At the r²SCANh level, BaSr3Te2Se2 in R-3m shows a mean atomic volume of 35.8 A^3/atom.
According to DFT-HSE06, monoclinic BaCu8In7O15F in Cm has a mean atomic volume of 14.5 A^3/atom.
At the DFT-r2SCAN level, hexagonal K2BaAuBO3 in P6_3/mmc shows a mean atomic volume of 22.7 A^3/atom.
According to DFT-r2SCAN, orthorhombic tantalum carbide Ta2C in Cmce has a mean atomic volume of 13.8 A^3/atom. Experiment gives Ta2C (P-3m1) a volume of 13.77 Å³/atom (293 K, diffraction).
According to DFT-r2SCAN, WC-type VN has a mean atomic volume of 8.5 A^3/atom. In the lab, VN (Fm-3m) shows a volume of 8.82 Å³/atom (293 K, diffraction).
According to DFT-r2SCAN, orthorhombic Ta-W-Ir compound TaW3Ir4 in Pmm2 has a mean atomic volume of 15.1 A^3/atom.
At the r²SCAN+D4 level, triclinic AuGe16F31 in P1 shows a mean atomic volume of 16.1 A^3/atom.
At the DFT-r2SCAN level, trigonal Cs4La7Th5Ge10Se14 in P3m1 shows a mean atomic volume of 30.8 A^3/atom.
At the DFT-r2SCAN level, orthorhombic silver magnesium indium sulfide AgMg2InS4 in Pmn2_1 shows a mean atomic volume of 23.7 A^3/atom.
According to DFT-HSE06, tetragonal barium lead fluoride BaPb2F6 in I4/mmm has a mean atomic volume of 18.3 A^3/atom.
According to r²SCAN+U, monoclinic NaLi4CuCo3Si3O12 in Pc has a mean atomic volume of 10.7 A^3/atom.
According to DFT-r2SCAN, monoclinic Zn4PS2Br in Pc has a mean atomic volume of 21.3 A^3/atom.
According to DFT-r2SCAN, triclinic bismuth oxide Bi8O13 in P1 has a mean atomic volume of 16.7 A^3/atom.
According to r²SCAN+rVV10, CsNbN2 in I-42d has a mean atomic volume of 20.8 A^3/atom.
According to r²SCAN+rVV10, ternary skutterudite Rh2Ge3Se3 in R-3 has a mean atomic volume of 19.6 A^3/atom.
At the DFT-HSE06 level, monoclinic calcium magnesium vanadium oxide Ca5Mg4V6O24 in C2 shows a mean atomic volume of 13.0 A^3/atom.
At the DFT-r2SCAN level, rhombohedral magnesium cadmium telluride MgCd3Te4 in R3m shows a mean atomic volume of 34.9 A^3/atom.
At the DFT-r2SCAN level, B1 ScSb shows a mean atomic volume of 25.5 A^3/atom. When it is measured, the volume is 25.14 Å³/atom (diffraction).
According to DFT-r2SCAN, tetragonal Li2Mg12InGaS16 in P4/mmm has a mean atomic volume of 17.6 A^3/atom.
At the DFT-r2SCAN level, zincblende BP in F-43m shows a mean atomic volume of 11.7 A^3/atom. Measurements on BP (F-43m) find a volume of 11.68 Å³/atom (diffraction).
According to DFT-r2SCAN, tetragonal lithium nickel hydride Li2Ni5H3 in I4/mmm has a mean atomic volume of 8.3 A^3/atom.
At the r²SCAN+rVV10 level, tetragonal Sr2BeSbAs in I4_122 shows a mean atomic volume of 27.2 A^3/atom.
At the DFT-r2SCAN level, cubic tungsten rhenium oxide WReO6 in Fm-3m shows a mean atomic volume of 13.4 A^3/atom.
According to DFT-r2SCAN, orthorhombic Ba3Si4Te in Pnma has a mean atomic volume of 34.4 A^3/atom.